DFT (PBEsol) predicts that a (001)-oriented slab of Nb3Au2 (thickness ~8 Å, Hg replacing the outermost Au atoms) has a nearest-neighbor distance averaged over all atoms of 2.861 Å, a height difference Δz between the highest and lowest atoms of 6.423 Å and a nearest-neighbor distance between a substituted site and the rest of the film of 2.957 Å.
Measurements on BiFeO3 (R3c) find an ordered moment of 3.75 μB (R3c, for Fe). DFT-LDA gives R-phase bismuth ferrite a maximum atom-resolved spin moment of 3.860 μB.
DFT (PBEsol) gives the (110) Ti3Nb2N5 surface (I4/mmm) (6.4 Å slab) a WF of 3.1 eV.
As measured, AlN (P63mc) has an ionisation energy of 9.5 eV (air-exposed epitaxial film, unchanged after sputter and anneal, synchrotron ARUPS). HSE06@PBE predicts that the (110) cubic aluminum nitride surface (F-43m) (10.9 Å slab) has an IP of 6.5 eV.
DFT (PBEsol) gives boron replacing nitrogen (B_N) (next to 3 Hf and 3 Zr) in Hf2Zr2TiN5 (R-3m) (x_B = 6.67%) a density of electronic states g(E) within roughly 0.4 eV on either side of the Fermi level of 0.326 states/eV per atom.
DFT (PBE) gives the (11-20) AlB2-type titanium diboride surface (P6/mmm) (7.5 Å slab) (remark: doubtful: it includes the strain energy of another functional's geometry) a surface formation energy of 4.0 J/m^2.
HSE06@PBE gives the (10-10) Mg3SSe2 surface (P-3m1) (9.8 Å slab) an IP of 5.0 eV.
DFT (PBEsol) gives B substituting for Si (site 2 of 2) in GeSi3O8 (C2) (1 in 6) a M_tot per cell of 1 μB and a maximum atom-resolved spin moment of 0.201 μB.
HSE06@PBE predicts that SnGeSi4 (Imm2) has a theoretical band gap E_g of 0.8 eV.
DFT-LDA gives the (001) surface of rock-salt ZrN (Fm-3m) (13.8 Å film) (remark: doubtful: it includes the strain energy of another functional's geometry) a surface formation energy of 1.8 J/m^2.
r²SCAN+rVV10 predicts that the (100) surface of bismuth(III) selenide (Bi2Se3) (Pnma) (17.5 Å slab) has a conduction band minimum below the vacuum level of 4.3 eV.
WC gives the (0001) InCu3O2 surface (R-3m) (9.8 Å slab) a surface formation energy of 0.3 J/m^2.
PBE+D3 gives a sheet of AuInSe2 (R3m) (1 layer) (remark: doubtful) a WF of 4.3 eV.
DFT (PBE) gives a sheet of RuOCl2 (under -1% of biaxial strain in its plane) a unit-cell parameter a of 3.532 Å, a cell length b of 3.637 Å and a height difference Δz between the highest and lowest atoms of 3.260 Å.
Measurements on bulk GaP (F-43m) find a band gap of 2.26 eV (300 K). HSE06@PBE gives the (110) 3C-gallium phosphide surface (11.5 Å slab) a theoretical band gap E_g of 1.8 eV.
RPBE predicts that the (11-20) MgCd3SSe3 surface (R3m) (8.5 Å slab) has an IP of 5.9 eV.